Computed values

According to GGA-PBE, monoclinic NaYC2O6 [C2, monoclinic] has a formation energy of -2.1 eV per atom. At the revPBE level, trigonal CdPbTe2 [P3m1, trigonal] shows a hole mass (harmonic mean over directions) of 0.560 m_e. According to GGA-PBE, orthorhombic NbCrP [Pnma, orthorhombic] has a volume of 14 Å³ per atom. According to GGA-PBEsol, orthorhombic ordered Mg0.4Zn0.6O [Imm2, orthorhombic] (+3.6% equibiaxial strain in (010)) has a lattice constant a of 3.349 Å, a lattice constant b of 15.62 Å, a lattice constant c of 4.723 Å, a density of 4.366 g/cm³, a mean distance to the nearest neighbour of 1.991 Å and a shortest distance from Zn to its first shell of neighbours of 1.985 Å. At the PBE+D3(BJ) level, trigonal ordered MoS1.5Se0.5 [P3m1, trigonal] (-3% axial strain in the [0001] direction) shows a calculated band gap of 0.5 eV. Measurements on MoS1.5Se0.5 (alloy, P63/mmc) find an optical gap of 1.79 eV (1 layer, photoluminescence). At the MACE-MPA-0 (machine-learned potential) level, rhombohedral NaInO2 [R-3m, rhombohedral] (remark: without LO-TO splitting) shows a highest zone-center phonon frequency of 458 cm⁻¹. At the GGA-PBE level, TiWO5 [Amm2] (+0.75% biaxial strain in the (100) plane) shows a longest distance from O to its first shell of neighbours of 2.033 Å and a strain normal to the (100) plane of -0.087 %. According to CHGNet 0.3.0 (machine-learned potential), B1 LiCl (+2% equibiaxial strain in (001)) has an energy relative to the unstrained cell of 1.836 meV/atom and a mean in-plane stress, positive in tension of 0.684 GPa. At the PET-MAD-S 1.6 (machine-learned potential) level, monoclinic YGa2AlN4 [Pm, monoclinic] (remark: without LO-TO splitting) shows a highest zone-center phonon frequency of 752 cm⁻¹. According to RPBE, monoclinic CeCu3GaAl [P2/m, monoclinic] (+2.4% equibiaxial strain in (010)) (remark: doubtful) has a density of states within about 0.2 eV of the Fermi level of 1.008 states/eV per atom. According to LDA+U, Li2NiW2O8 [P-1] (+2% biaxial strain in the (010) plane, other dimensions held) has a net magnetic moment of 0.2 μB per atom. According to PBE0@PBE, h-BN [P63/mmc, hexagonal] (strained +1.12% in shear between [1-100] and [11-20]) has a calculated band gap of 5.5 eV. When unstrained BN (hexagonal, P63/mmc) is measured, the band gap is 6.4 eV (approximate).